{"formula": "hexagonal close-packed lutetium", "xc": "vdW-DF3-opt2", "magnetization M [μ_B/atom]": 0.00}
{"formula": "GdAl2", "sg": "Fd-3m", "experiment": "saturation moment per atom = 2.37 μB (printed per Gd atom)", "xc": "vdW-DF3-opt2", "magnetization M [μ_B/atom]": 2.45}
{"formula": "Cd2EuP2", "sg": "P-3m1", "experiment": "saturation moment per atom = 1.38 μB (trigonal CaAl2Si2-type, 1.8 K, magnetometry)", "xc": "revPBE", "magnetization M [μ_B/atom]": 1.40}
{"formula": "barium nickel tungstate", "sg": "Fm-3m", "xc": "MS2", "remark": "in its own antiferromagnetic order", "magnetization M [μ_B/atom]": 0.00}
{"formula": "ferric selenite", "sg": "P63/m", "xc": "GGA-PBE", "remark": "in its own antiferromagnetic order", "magnetization M [μ_B/atom]": 0.00}
{"formula": "AlNbNi2", "sg": "Fm-3m", "xc": "r2SCAN+D4", "magnetization M [μ_B/atom]": 0.00}
{"formula": "spinel ZnFe2O4", "sg": "Fd-3m", "xc": "r2SCAN+D3", "remark": "in its own antiferromagnetic order", "magnetization M [μ_B/atom]": 0.00}
{"formula": "dwornikite (NiSO4·H2O)", "xc": "HSE", "remark": "in its own antiferromagnetic order", "magnetization M [μ_B/atom]": 0.00}
{"formula": "Fe2BaSe3", "sg": "Pnma", "xc": "GGA-PBEsol", "remark": "in its own antiferromagnetic order", "magnetization M [μ_B/atom]": 0.00}
{"formula": "hexagonal Mn5Si3", "sg": "P63/mcm", "xc": "r2SCAN+rVV10", "magnetization M [μ_B/atom]": 1.74}
{"formula": "filled skutterudite Os4LaSb12", "xc": "GGA-PBEsol", "magnetization M [μ_B/atom]": 0.00}
{"formula": "RhCeAs", "sg": "Pnma", "xc": "GGA-PBE", "magnetization M [μ_B/atom]": 0.00}
{"formula": "B19 PdTi", "sg": "Pmma", "xc": "r2SCAN+rVV10", "remark": "in its own antiferromagnetic order", "magnetization M [μ_B/atom]": 0.00}
{"formula": "9R-barium ruthenate", "sg": "R-3m", "experiment": "BaRuO3 (3C cubic perovskite, Pm-3m): saturation moment per atom = 0.16 μB", "xc": "r2SCAN+D4", "magnetization M [μ_B/atom]": 0.13}
{"formula": "szomolnokite (FeSO4·H2O)", "sg": "C2/c", "xc": "vdW-DF-cx", "remark": "in its own antiferromagnetic order", "magnetization M [μ_B/atom]": 0.00}
{"formula": "L12 Rh3Th", "xc": "PBE0", "magnetization M [μ_B/atom]": 0.00}